{"compound": "cubic perovskite Rh3ScB", "system": "carbon replacing boron, C doping level: 25%", "method": "r²SCAN", "density of states within about 0.4 eV of the Fermi level [states/eV per atom]": 0.457}
{"compound": "fcc Fe", "experimental value": "volume 11.89 Å³/atom (diffraction)", "method": "GGA-PBE", "remark": "not the ground state", "volume [Å³/atom]": 10.6}
{"compound": "Ge2SSe", "space_group": "Pmn21", "system": "neutral S-on-Se antisite, 32-atom cell, from the pure elements", "method": "GGA-PBE", "remark": "doubtful: it includes the strain energy of another functional's geometry", "formation energy [eV]": -0.15}
{"compound": "NiPd2IrGe2", "space_group": "No. 11", "method": "SevenNet-0 (machine-learned potential)", "bulk modulus [GPa]": 143}
{"compound": "Hf2PtNiGe2", "space_group": "R3m", "system": "Al substituting for Ge (4-fold site), 1 in 8", "method": "GGA-PBEsol", "lattice constant a [Å]": 4.199, "lattice constant c [Å]": 20.78, "mean distance from the doped site to its 4 nearest neighbours [Å]": 2.571, "change in volume per atom [%]": 0.370}
{"compound": "(110) InTl surface", "space_group": "No. 74", "system": "t_film = 5.6 Å", "experimental value": "bulk InTl (phase not stated): band gap 0 eV (a metal, no gap)", "method": "GGA-PBE", "calculated band gap [eV]": 0.00}
{"compound": "CsI", "system": "(001) film, about 8 Å thick, with Rb for the outermost Cs", "method": "r²SCAN", "ionization potential [eV]": 5.84}
{"compound": "Ni3Co3Fe2", "space_group": "No. 115", "system": "palladium replacing nickel (next to 4 Co, 4 Fe and 4 Ni), Pd doping level: 16.7%", "method": "GGA-PBE", "density of states within about 0.4 eV of the Fermi level [states/eV per atom]": 0.868, "spin polarisation near the Fermi level [%]": -55.94, "net spin moment of the cell [μB]": 24.3, "largest spin moment on one atom [μB]": 2.850}
{"compound": "TiHf2C3", "space_group": "No. 164", "system": "boron replacing carbon (next to 3 Hf and 3 Ti), substitution level 1/12", "method": "GGA-PBE", "substitution energy [eV]": 1.11}
{"compound": "Zn3SeTe2", "space_group": "No. 44", "method": "GGA-PBEsol", "remark": "without LO-TO splitting", "highest zone-center phonon [cm-1]": 215}
{"compound": "SnGeO4", "space_group": "I41/a", "system": "(001) surface, 8.0 Å film", "method": "GGA-PBEsol", "calculated band gap [eV]": 1.24}
{"compound": "TaMoN2", "space_group": "P-3m1", "system": "(10-10) surface, 4.9 Å film", "method": "LDA", "surface energy [J/m2]": 2.39}
{"compound": "(110) ScKRb2H6 surface", "space_group": "No. 225", "system": "t_film = 6.5 Å", "method": "GGA-PBE", "electron affinity [eV]": 1.39}
{"compound": "ZnSnPbSe3", "space_group": "No. 156", "system": "neutral selenium monovacancy (next to 3 Pb and 3 Sn), 24-atom simulation cell, with respect to the elemental phases", "method": "rev-vdW-DF2", "formation energy [eV]": 1.78}
{"compound": "pyrite-type ZnSe2", "method": "PBE0@PBE", "calculated band gap [eV]": 2.37}
{"compound": "HfZrSn2S8", "space_group": "Pm", "system": "sheet, 1 layer", "method": "r2SCAN+D3(BJ)-ATM", "cleavage energy [J/m2]": 0.24}
{"compound": "GeSi13", "space_group": "No. 160", "method": "GGA-PBE", "lattice constant a [Å]": 3.880, "lattice constant c [Å]": 66.50}
{"compound": "ZnCdSeTe", "space_group": "No. 160", "method": "PBE+D4", "calculated widest gap near the Fermi level [eV]": 0.600, "calculated gap between filled and empty levels [eV]": 0.600}
{"compound": "Ti2PtPdSi2", "space_group": "Pmn21", "system": "(100) surface, 5.7 Å film", "method": "GGA-PBE", "surface energy [J/m2]": 2.20}
{"compound": "rhombohedral FeF3", "space_group": "R-3c", "experimental value": "a = 5.21, c = 13.32 Å (VF3 type)", "method": "r²SCAN", "remark": "not the ground state", "lattice constant a [Å]": 5.022, "lattice constant c [Å]": 13.46}
{"compound": "GaInSbAs", "space_group": "No. 160", "method": "GGA-PBEsol", "volume [Å³/atom]": 28.3}
{"compound": "ZrVMnOs", "space_group": "F-43m", "system": "(110) surface, 8.8 Å film", "method": "SevenNet-0 (machine-learned potential)", "surface energy [J/m2]": 1.64}
{"compound": "MnO2", "system": "(100)-oriented film, ~9 Å thick", "method": "LDA", "remark": "not the ground state", "lattice constant a [Å]": 2.808, "lattice constant b [Å]": 4.490, "mean distance to the nearest neighbour [Å]": 1.812, "height between the outermost atoms [Å]": 8.383}
{"compound": "t-ZrO2", "experimental value": "band gap 5.8 eV (tetragonal)", "method": "RPBE", "calculated band gap [eV]": 3.96}